DFT results

| Crystal | Space group | Case | Functional | Remark | Result | experimental value |
|---|---|---|---|---|---|---|
| cubic LaAlO3 | - | +2.4% (001) biaxial strain | CHGNet 0.3.0 (machine-learned potential) | - | ΔE vs. the undeformed cell 12.35 meV/atom; average in-plane stress (σxx + σyy)/2 (tensile > 0) 6.810 GPa | - |
| SrSnO2 (strontium tin oxide) | P4mm | - | PBEsol | doubtful: it includes the strain energy of another functional's geometry | formation energy per atom -1.99 eV/atom | - |
| Cu3PTe4 | I-42m | -2% (100) biaxial strain | r2SCAN | - | computed band gap 0.00 eV | - |
| WSe2 | Pnma | - | rVV10 | - | volume per atom 22.0 Å3/atom | WSe2 (P63/mmc): volume 20.15 Å³/atom (diffraction) |
| MgCo2O3 (magnesium cobalt oxide) | Immm | - | PBE+U | - | a-axis lattice constant 3.029 Å; lattice constant b 4.144 Å; unit cell dimension c 9.094 Å | - |
| RbKMnF4 (rubidium potassium manganese fluoride) | I4mm | +3% (100) biaxial strain | SevenNet-0+D3(BJ) (machine-learned potential) | - | ΔE vs. the undeformed cell 7.544 meV/atom; average in-plane stress (σxx + σyy)/2 (tensile > 0) 2.138 GPa | - |
| HfSi (hafnium silicide) | Cmmm | - | LDA | - | density of states within about 0.2 eV of the Fermi energy 0.380 states/eV per atom | - |
| Au-In compound AuIn4 | I4/mmm | - | PET-OMat-S (machine-learned potential) | doubtful: it relaxed to a cell whose proportions differ from the given one's by over 8% | volume per atom 25.4 Å3/atom | - |
| Ti2C (titanium carbide) | Fd-3m | - | GFN1-xTB (tight binding) | - | volume per atom 12.7 Å3/atom | - |
| In2GaAlN4 (indium gallium aluminum nitride) | P3m1 | ε_biax = +1% in the (0001) plane, all other strains zero | LDA | - | orientationally averaged effective hole mass (harmonic average) 0.271 m0 | - |
| HfOsSi (hafnium osmium silicide) | P-62m | uniaxially strained by +2.4% along [11-20] | r2SCAN | - | volume per atom 15.7 Å3/atom | - |
| Cd5ZnS3Se3 | P3m1 | +1% biaxial strain in the (0001) plane | LDA | - | volume per atom 24.7 Å3/atom | - |
| Heusler Ni2ZnGe | - | under 1.5 GPa pressure | PBE | - | volume per atom 12.2 Å3/atom | - |
| Ti | P6/mmm | - | GFN1-xTB (tight binding) | - | volume per atom 18.2 Å3/atom | Ti (P63/mmc): volume 17.66 Å³/atom (diffraction) |
| GaAlN2 (gallium aluminum nitride) | P3m1 | - | PW91 | - | elastic tensor component C33 365.2 GPa; elastic tensor component C44 95.50 GPa; Hill-averaged Poisson ratio 0.246; Vickers hardness predicted by an empirical model 16.46 GPa; longitudinal wave velocity of the polycrystalline aggregate 8.402 km s⁻¹; speed of sound (shear waves, polycrystal) 4.875 km s⁻¹ | - |
| Cs-Au compound CsAu | Pm-3m | uniaxially strained by -0.75% along [111] | LDA | doubtful | relative permittivity εr (electronic contribution, averaged over directions) 7.194; polarization-averaged long-wavelength refractive index 2.682 | - |